Calculated properties

PBE run on In2GaAlP4 (space group P3m1), (11-20)-oriented surface, 10.1 Å film finished: electron affinity = 3.87 eV
PBEsol run on MnSb (space group P63/mmc), Cr_{Mn} defect, 1 in 16 finished: unit cell dimension a = 3.987 Å, length of lattice vector c = 5.457 Å, average bond length at the dopant site (8 nearest neighbors) = 2.695 Å, change in cell volume per atom = -0.263 %
LDA run on α-cristobalite SiO2 finished: average volume per atom = 12.6 A^3/atom; vs measured: volume 14.27 Å³/atom (diffraction)
HSE06 run on In6SbAs2P3 (space group P31m), (10-10) surface, 13.0 Å film finished: computed band gap = 1.45 eV
PBE run on NaHg, (001) film, about 8 Å thick finished: computed band gap = 0.00 eV
PBE+D3(BJ) run on ZrTiBr2 (space group P3m1), 2D form, 1 layer finished: cleavage energy E_cl = 0.37 J/m^2
PBE run on LaNbO4 (space group I41/a), (0 0 1)-oriented surface, 11.7 Å film finished: electron affinity = 2.99 eV
PBEsol run on γ′-AlCo3 finished: DOS near E_F (about ±0.4 eV) = 1.401 states/eV per atom, degree of spin polarisation around E_F = -74.41 %, max. atomic spin moment m_s = 1.347 μ_B